Computed values

| crystal | symmetry | method | result | experiment |
|---|---|---|---|---|
| Lu5YCu4 | P4mm | r2SCAN | volume 21.5 Å³/atom | - |
| Cd2SeCl2 | P-3m1 | r²SCAN+D4 | holes' least distance to the next band, among the states near their edge 0.00 eV; hole mass in the lightest direction 0.88 mₑ; holes' distance to the next band at their edge 0.00 eV; mean electron mass within the layers 0.27 mₑ | - |
| IrRuB$_{4}$ | Pmm2, No. 25 | r²SCAN with the coupling to phonons | Sommerfeld coefficient γ in r2SCAN 21.04 mJ/(mol K²) | - |
| Al$_{3}$ZnLa$_{2}$ | R$\bar{3}$m, No. 166 | r²SCAN+rVV10 | density 5.41 g/cm³; energy above competing phases 2 meV/atom; cohesive energy 4.07 eV/atom; states at Fermi level 0.46 per eV per atom | - |
| Au$_{3}$CsSe$_{2}$ | P$\bar{3}$m1, No. 164 | r²SCAN+rVV10 | density 8.33 g/cm³; energy above competing phases -1 meV/atom; cohesive energy 3.41 eV/atom | - |
| SnSiO$_{4}$ | P2/c, No. 13 | r2SCAN | density-of-states mass of the electrons 0.31 mₑ; electron mass in the lightest direction 0.31 mₑ; electron mass in the heaviest direction 0.33 mₑ; electrons' distance to the next band at their edge 2.99 eV; density-of-states mass of the holes 11.50 mₑ; hole mass in the lightest direction 2.50 mₑ | - |
| CrSBr | Pmmn | HSE06 | calculated band gap 1.83 eV | optical gap = 1.34 eV (295 K, exciton resonance from polarised reflectance) |
| RbLiTe | P4/nmm | r2SCAN | net moment 0.00 μB/atom | - |
| AlZnYSi | Pmmm, No. 47 | r2SCAN | volume 18.2 Å³/atom | - |
| GaSi$_{2}$P | Pmn2$_{1}$, No. 31 | r2SCAN | volume 20.2 Å³/atom | - |
| HgCs$_{2}$Se$_{2}$ | Pbam, No. 55 | r2SCAN | electronic permittivity 3.91 | - |
| TlIn3Br4 | Amm2 | DD-RSH-CAM with spin-orbit coupling | calculated band gap 1.82 eV | - |